Simulation summary

K3Ag3SbAs (R3m, rhombohedral) (at 3 GPa) was studied in HSE06, where its strong-absorption onset (α = 10 μm⁻¹) equals 2.229 eV, its reflectivity at 589 nm equals 30.41 %, its index of refraction n for 589 nm light equals 3.419, its optical extinction coefficient at a wavelength of 589 nm equals 0.354, its index of refraction n for 193 nm light equals 1.053 and its optical extinction coefficient at a wavelength of 193 nm equals 1.409.
NaAgMnTe2 (Cm, monoclinic) was studied in r2SCAN, where its total magnetic moment per atom equals 0.00 μ_B/atom.
Within CAM-B3LYP, In3AlAs2Sb2 (P-4m2, tetragonal) (cell parameters taken from In3AlP2Sb2) is found to have a computed smallest valence-to-conduction band gap at the same k-point of 3.291 eV.
C2H6Hg (P21/c, monoclinic) was studied in mBEEF (remark: doubtful), where its m_e* equals 1.09 m₀.
Within r²SCAN+rVV10, Ru4Pd4Ni (I4/mmm) (+3% uniaxial strain along [001]) is found to have an electronic density of states near the Fermi level (within about 0.2 eV) of 1.464 states/eV per atom.
K2NiBr4 (I4/mmm, tetragonal) was studied in PBEsol, where its total magnetic moment per atom equals 0.07 μ_B/atom.
LiNb3O8 (P21/c, monoclinic) was studied in optB88-vdW (remark: doubtful), where its directional harmonic mean hole mass ⟨1/m_h*⟩⁻¹ equals 2.268 m₀.
Ta5Ni (P4/mmm, tetragonal) was studied in WC (remark: doubtful: it includes the strain energy of another functional's geometry), where its ΔH_f equals -0.02 eV per atom.
IrNiCu3Al5 (P4mm, tetragonal) was studied in r2SCAN, where its bulk elastic modulus equals 162 GPa.
Within r2SCAN, SrMg2Sb2O8 (R-3, rhombohedral) ((0001) biaxial strain, ε = +2.25%) is found to have an atomic volume of 13.6 Å³/atom.
LiIn5S4Se4 (P-42m) (-2% uniaxial strain along [110]) was studied in GW (G0W0 from HSE06), where its computed band gap E_g equals 2.45 eV.
Within PBEsol, Au2In (Pnma, orthorhombic) (cell parameters taken from Pd2In) is found to have an electronic density of states near the Fermi level (within about 0.4 eV) of 0.254 states/eV per atom.
In3ScO6 (R-3, rhombohedral) (+5.4% [11-20]/[0001] shear strain) was studied in PET-OMat-S (machine-learned potential), where its strain energy equals 7.412 meV per atom and its shear stress τ equals 3.285 GPa.
Experimentally, GaS (3-layer polytype, R-3m) has a band gap of 2.55 eV (film, room-temperature photoluminescence). GaS (R-3m, rhombohedral) was studied in LDA, where its computed band gap E_g equals 1.42 eV.
Ti2W10Al3Cu (Fmm2) (+4.5% biaxial strain in the (001) plane) was studied in r2SCAN, where its first-shell Cu bond distance (max.) equals 2.876 Å and its ε_zz (z normal to the (001) plane) equals -2.492 %.
VMn2Si (P4/mmm, tetragonal) ((001) biaxial strain, ε = +3%) was studied in PBEsol, where its electronic density of states near the Fermi level (within about 0.2 eV) equals 0.760 states/eV per atom, its ⟨v_F⟩ equals 2.427 10⁵ m/s, its spin polarization near E_F equals -58.42 %, its largest local magnetic moment (spin contribution) equals 0.602 μ_B, its magneto-crystalline anisotropy energy per atom (positive values indicate an easy axis) equals -0.021 meV per atom and its E_MCA/V (easy axis positive) equals -0.300 MJ/m³.